DFT results

DFT (r2SCAN) gives Au1 Co1 Ta1 (space group P63/mmc) an incompressibility of 228 GPa. GLLB-SC gives wolframite-type scandium tantalate (space group P2/c) (biaxially strained by +1.5% in the (010) plane, cell otherwise fixed) a calculated band gap Eg of 6.70 eV. Stillinger-Weber (force field) gives Cd6SSeTe4 (space group P3m1) an elastic tensor component C44 of 21.49 GPa, a VRH Poisson's ratio of 0.286, a longitudinal sound speed in the polycrystalline material of 3.691 km/s, a polycrystalline shear wave velocity of 2.021 km/s and a ΘD (elastic) of 213.0 K. GFN1-xTB (tight binding) predicts that Pb5 Se4 Te1 (space group R-3m) (remark: without LO-TO splitting) has a maximum zone-center phonon frequency (no LO-TO splitting) of 191 cm⁻¹. DFT-LDA gives C2 Mo1 V1 (space group P63/mmc) a calculated band gap Eg of 0.00 eV. DFT-LDA predicts that O6 Pb1 Sn1 Ti2 (space group Amm2) (remark: doubtful: it relaxed to a cell whose proportions differ from the given one's by over 8%) has an incompressibility of 87 GPa. mBEEF predicts that As1 Cu2 Ga1 Se4 (space group I-42m) (remark: doubtful: the gap is so narrow that the bands may be inverted) has an electron effective mass of 0.51 m0. r2SCAN+D3(BJ) gives Ac2 Br2 S1 Se1 (space group P-4m2) (biaxially strained by +1.5% in the (001) plane) a cell volume per atom of 33.1 Å^3/atom. MS-PBEl predicts that BaTiAs2 (space group P63/mmc) has a calculated band gap Eg of 0.00 eV. hybrid DFT (HSE06) gives ε-tetramanganese nitride a cell volume per atom of 13.6 Å^3/atom. Measurements on it find a volume of 11.57 Å³/atom (diffraction). DFT (r2SCAN) predicts that Ca1 Cd2 O3 (space group P-3m1) has a ΔEf of -1.94 eV atom⁻¹. GW (G₀W₀@HSE06) gives scheelite-type BaWO4 (space group I41/a) (-1% biaxial strain in the (001) plane) a calculated smallest valence-to-conduction band gap at the same k-point of 7.647 eV. PET-OMat-S+D3(BJ) (machine-learned potential) predicts that Ag1 Co1 S2 (space group C2/m) has an incompressibility of 101 GPa. WC predicts that α′-Ag3In (space group Pm-3m) (under +3.6% shear between [110] and [001]) has a density of states N(E) averaged over approximately EF ± 0.2 eV of 0.296 states/eV per atom, an average electron speed at the Fermi level of 12.13 10⁵ m/s and a τ_shear of 1.071 GPa. DFT (PBEsol) gives MgCdZn2O4 (space group Cmmm) (+1.5% shear strain between [010] and [001]) a lowest q = 0 optical phonon frequency ν_opt (minus sign if imaginary) of -71.83 cm⁻¹. DFT (PBEsol) gives Co1 In5 La1 (space group P4/mmm) a cell volume per atom of 22.7 Å^3/atom. hybrid DFT (HSE06) predicts that Al1 O6 Sc1 Y2 (space group C2/m) has a cell volume per atom of 11.2 Å^3/atom. DFT (PBEsol) predicts that Si2SO3 (space group C2) has an ε(0) of 5.0. hybrid DFT (HSE06) gives barium aluminum tantalate (space group Pmmm) (at the lattice parameters of Pb2AlTaO6) a calculated smallest valence-to-conduction band gap at the same k-point of 2.507 eV. DFT (PBEsol) gives TiNi3 (space group Pm-3m) (on the lattice of TiRh3) a lowest q = 0 optical phonon frequency ν_opt (minus sign if imaginary) of 126.1 cm⁻¹. evGW0@PBEsol gives Au1 Li1 S1 (space group Cmcm) a calculated band gap Eg of 2.36 eV. PBE0+SOC gives Mg2 S4 Se1 Zn3 (space group I-4m2) a calculated band gap Eg of 4.09 eV. DFT (r2SCAN) gives Zn2SnO4 (space group I-42m) a cell volume per atom of 14.2 Å^3/atom. PET-OMAD-S (machine-learned potential) gives Al1 Rh2 W1 (space group P4/mmm) an elastic tensor component C44 of 156.9 GPa, a VRH Poisson's ratio of 0.270, a longitudinal sound speed in the polycrystalline material of 5.715 km/s, a polycrystalline shear wave velocity of 3.206 km/s and a ΘD (elastic) of 443.1 K.